Calculated properties

Calculations on SnPbGe<sub>2</sub> (Pmm2) with GGA-PBEsol yield a volume of 24.0 Å3/atom.
With SevenNet-0 (machine-learned potential), we obtain for PbLaScO<sub>4</sub> (I4mm) (-1.5% uniaxial strain along [001]) a volume of 15.2 Å3/atom.
Calculations on Sc<sub>2</sub>BAlN<sub>4</sub> (P4/mmm) with GGA-PBE yield a volume of 9.8 Å3/atom.
With GGA-PBEsol, we obtain for Cd<sub>3</sub>Zn<sub>3</sub>SSe<sub>5</sub> (P3m1) a volume of 24.7 Å3/atom.
With PET-OMat-S (machine-learned potential), we obtain for In<sub>2</sub>AlSb<sub>3</sub> (Imm2) a volume of 34.2 Å3/atom.
Calculations on HfWTi<sub>2</sub>Si<sub>4</sub> (Pm) (+2% uniaxial strain along [010]) with PET-OMAD-S (machine-learned potential) yield a volume of 15.0 Å3/atom.
Calculations on Ga<sub>8</sub>Te<sub>3</sub>Se<sub>3</sub>S<sub>2</sub> (Cm) (+3% uniaxial strain along [010]) with SevenNet-0+D3(BJ) (machine-learned potential) yield a volume of 26.3 Å3/atom.
With PET-OMat-S (machine-learned potential), we obtain for Ti<sub>2</sub>NbN<sub>3</sub> (P-3m1) (+0.8% biaxial strain in the (0001) plane) a volume of 10.2 Å3/atom.
With EAM (force field), we obtain for CoAgCu<sub>3</sub> (Imm2) (-1.5% uniaxial strain along [010]) (remark: doubtful: it relaxed to a cell whose proportions differ from the given one's by over 8%) a volume of 13.1 Å3/atom.
With r2SCAN meta-GGA, we obtain for cubic CsPbBr<sub>3</sub> (Pm-3m) (+1.5% uniaxial strain along [110]) a volume of 41.9 Å3/atom. In experiments on unstrained CsPbBr3 (Pm-3m), the volume is 40.45 Å³/atom (diffraction).
With GGA-PBEsol, we obtain for MgCdF<sub>4</sub> (Cmmm) (+1% biaxial strain in the (001) plane) a volume of 13.3 Å3/atom.
Calculations on GeSi4C5 (I-4m2) (+2.4% biaxial strain in the (001) plane) with PET-OMat-S (machine-learned potential) yield a volume of 11.1 Å3/atom.
Calculations on Bi<sub>4</sub>S<sub>3</sub>Te<sub>3</sub> (R3m) with PET-MAD-S 1.6+D3(BJ) (machine-learned potential) yield a volume of 30.1 Å3/atom.
Calculations on W<sub>2</sub>S<sub>3</sub>Se (P3m1) with PBE+D3(BJ) yield a volume of 18.0 Å3/atom.
Calculations on W<sub>2</sub>MoN<sub>3</sub> (P-6m2) with SevenNet-l3i5 (machine-learned potential) yield a volume of 10.4 Å3/atom.
Calculations on BaPbTi<sub>2</sub>O<sub>6</sub> (P4/mmm) with GGA-PBEsol yield a volume of 12.3 Å3/atom.
With PBE+D4, we obtain for CsTlBr<sub>3</sub> (Pm-3m) (-1.5% uniaxial strain along [110]) a volume of 39.4 Å3/atom.
Calculations on wurtzite HgTe (P6<sub>3</sub>mc) with PBE+D3 yield a volume of 35.6 Å3/atom. In experiments on HgTe (F-43m), the volume is 33.50 Å³/atom (diffraction).
Calculations on NaFeNb2O6 (P4/mmm) (at 2.5 GPa) with PET-OMat-S (machine-learned potential) yield a volume of 12.7 Å3/atom.
With GGA-PBEsol, we obtain for CsAg<sub>2</sub>In<sub>2</sub>As<sub>3</sub> (P-4m2) (-0.75% biaxial strain in the (001) plane) a volume of 25.9 Å3/atom.
With GGA-PBE, we obtain for fcc Sb (Fm-3m) a volume of 27.4 Å3/atom. Experimentally, Sb (Fm-3m) has a volume of 24.49 Å³/atom (diffraction).
Calculations on Cs<sub>2</sub>BiSbTe<sub>4</sub> (C2/m) with r2SCAN meta-GGA yield a volume of 40.7 Å3/atom.
With MACE-MPA-0 (machine-learned potential), we obtain for rock-salt BaS (at 1 GPa) a volume of 33.0 Å3/atom. When BaS (Fm-3m) at ambient pressure is measured, the volume is 32.58 Å³/atom (diffraction).
Calculations on MnFePt<sub>3</sub>Ni<sub>3</sub> (P4mm) with MACE-MPA-0 (machine-learned potential) yield a volume of 13.4 Å3/atom.
With PET-OMat-S (machine-learned potential), we obtain for alpha-Zr a volume of 23.4 Å3/atom. Experiment gives it a volume of 23.28 Å³/atom (diffraction).
With GGA-PBEsol, we obtain for BiCuSeO (P4/nmm) (at 2.5 GPa) a volume of 16.4 Å3/atom.
Calculations on Cs<sub>2</sub>PtAuO<sub>6</sub> (Fm-3m) (at 20 GPa) with GGA-PBE yield a volume of 13.1 Å3/atom.
Calculations on MgScSe<sub>2</sub>I (I-4m2) with LAK yield a volume of 30.5 Å3/atom.
Calculations on Sr<sub>2</sub>TiSnO<sub>6</sub> (P4/m) with GGA-PBE yield a volume of 13.0 Å3/atom.
With GFN1-xTB (tight binding), we obtain for WPtS4 (R3m) (remark: doubtful: it relaxed to a cell whose proportions differ from the given one's by over 8%) a volume of 16.3 Å3/atom.
With GGA-PBEsol, we obtain for Al<sub>2</sub>GaP<sub>2</sub>As (P3m1) a volume of 21.1 Å3/atom.
Calculations on InGa2P3 (P63mc) with SevenNet-l3i5+D3(BJ) (machine-learned potential) yield a volume of 21.9 Å3/atom.